Computed values

Task: estimate the GGA-PBEsol result for LuAl2CNO (space group R-3m).
Answer: cell volume per atom 12 A^3/atom

Q: What does MACE-MPA-0 (machine-learned potential) give for trigonal V2Nb2CN (space group P3m1)?
A: The cell volume per atom is 12 A^3/atom.

Q: What does HSE12s give for cubic Sr6In2O (space group Fm-3m) (uniaxial strain ∥ [111]: +0.5%)?
A: The cell volume per atom is 34 A^3/atom.

Q: What does GGA-PBEsol give for tetragonal VMo5Si2 (space group P-4m2)?
A: The cell volume per atom is 14 A^3/atom.

Q: What does GGA-PBEsol give for tetragonal NbMoCr2N2 (space group P4mm)?
A: The cell volume per atom is 11 A^3/atom.

Task: estimate the r2SCAN meta-GGA result for orthorhombic La2Zn3Si (space group Fmmm).
Answer: cell volume per atom 23 A^3/atom

Q: What does GGA-PBEsol give for SiCP2 (space group P2/m)?
A: The cell volume per atom is 13 A^3/atom.

Q: What does r2SCAN-L give for orthorhombic K2BaIrO5 (space group Immm)?
A: The cell volume per atom is 16 A^3/atom.

Task: estimate the GGA-PBEsol result for tetragonal HfZrPt2Pd4 (space group P4/mmm) (under biaxial strain of +0.8% in the (110) plane).
Answer: cell volume per atom 16 A^3/atom

As measured, unstrained WSi2 (I4/mmm) has a volume of 13.48 Å³/atom (diffraction).
Q: What does PET-MAD-S 1.6 (machine-learned potential) give for hexagonal WSi2 (space group P6222) (+0.8% uniaxial strain along [1-100])?
A: The cell volume per atom is 13 A^3/atom.

Task: estimate the r2SCAN+D3(BJ)-ATM result for Hf5C4P (space group Immm).
Answer: cell volume per atom 13 A^3/atom

Measurements on C4H2N10O7 (Pc) at ambient pressure find a volume of 10.80 Å³/atom (173 K, diffraction).
Task: estimate the rVV10 result for C4H2N10O7 (space group Pc) (at 1.5 GPa).
Answer: cell volume per atom 10 A^3/atom